Simulation summary

- C4 Co1 Cs1 O4 in I-4: PET-OMat-S (machine-learned potential) atomic volume 20 Å³/atom
- gamma-lithium orthophosphate, biaxial ε<sub>∥</sub> = +3%, (010) plane: r2SCAN meta-GGA atomic volume 10 Å³/atom [experiment: unstrained Li3PO4 (Pnma): volume = 9.83 Å³/atom (diffraction)]
- Cr2TiZr2N5 in R3m: MACE-MPA-0 (machine-learned potential) atomic volume 10 Å³/atom
- Ag1 Cu1 S1 Se2 Si1 in P2<sub>1</sub>: DFT (PBEsol) atomic volume 21 Å³/atom
- O6 Pb2 Sc1 Ta1 in P4/mmm, at 16 gigapascals: r2SCAN meta-GGA atomic volume 12 Å³/atom
- ordered Hf<sub>0.25</sub>Zr<sub>0.75</sub>Se<sub>3</sub> in Cm, [010] axis strained uniaxially by -1.5%: rVV10 atomic volume 25 Å³/atom
- Cr2Ir in Cmcm, +3% biaxial strain in the (001) plane: r2SCAN meta-GGA atomic volume 13 Å³/atom
- BaPbTa2O6 in P4/mmm: r2SCAN meta-GGA atomic volume 14 Å³/atom
- Mg4 Pb3 S6 Se1 in R3m: vdW-DF3-opt1 atomic volume 27 Å³/atom
- Ba1 Pd1 Sn2 in Cmcm: r2SCAN meta-GGA atomic volume 28 Å³/atom
- F6 Pb1 V1 in R-3m: GAM atomic volume 14 Å³/atom
- Co2 Pb5 in R-3m: MACE-MPA-0 (machine-learned potential) atomic volume 25 Å³/atom
- Nb1 Ta1 Te8 V1 W1 in Cm, biaxial ε<sub>∥</sub> = +4.5%, (100) plane: r2SCAN+rVV10 atomic volume 28 Å³/atom
- Rh1 V1 in P4/mmm, [100] axis strained uniaxially by +1%: r2SCAN meta-GGA atomic volume 13 Å³/atom [experiment: unstrained Rh1 V1 (P4/mmm): volume = 13.58 Å³/atom (diffraction)]
- Ge1 I2 La2 in R-3m, at 2 gigapascals: DFT-LDA atomic volume 33 Å³/atom [experiment: Ge1 I2 La2 (R-3m) at ambient pressure: volume = 37.51 Å³/atom (diffraction)]
- MnTe2 in Cmce, +0.8% biaxial strain in the (001) plane: rev-vdW-DF2 atomic volume 26 Å³/atom [experiment: unstrained MnTe2 (Pa-3): volume = 27.89 Å³/atom (diffraction)]